Simulation summary

## hexagonal MoVS2Se2 (space group P-6m2)
PBE+D3(BJ) results
volume per atom: 17.9 Å³/atom

## tetragonal RbNaPb2I6 (space group P4/mmm)
DFT (LDA) results
remark: without LO-TO splitting
ω_max(Γ): 130 cm⁻¹

## rhombohedral HfCl3 (hafnium trichloride) (space group R-3)
rev-vdW-DF2 results
mass per unit volume: 5.081 g/cc
average nearest-neighbour interatomic distance: 2.509 Å
a: 5.994 Å
lattice parameter c: 17.95 Å
minimum distance from Hf to any other atom: 2.509 Å

## rhombohedral SrMgOS (space group R3m), pressure: 4 GPa
DFT-PBE results
calculated Eg (direct): 2.368 eV

## tetragonal Nb4Ni3P8 (space group P-4m2)
SevenNet-l3i5 (machine-learned potential) results
heat of formation: -0.78 eV/atom

## tetragonal MgCuSe2 (space group P4mm)
DFT (LDA) results
remark: doubtful: it includes the strain energy of another functional's geometry
heat of formation: -0.30 eV/atom

## tetragonal BaFe2P2 (space group I4/mmm), (100)-plane biaxial strain: -1%
PET-OMat-S (machine-learned potential) results
volume per atom: 17.8 Å³/atom
observed: unstrained BaFe2P2 (I4/mmm): volume = 18.35 Å³/atom (diffraction)

## rhombohedral YSc2In2N5 (space group R3m)
DFT-PBEsol results
me*: 0.55 mₑ